Calculated properties

* CuI (copper iodide) in P3m1, Te_I defect (site 3 of 6), doped with 5.56% tellurium: HSE06 hybrid DFT computed maximum gap around the Fermi energy 2.409 eV, computed gap between the highest occupied and lowest unoccupied levels 0.000 eV [experiment: undoped CuI (F-43m): band gap = 3.12 eV]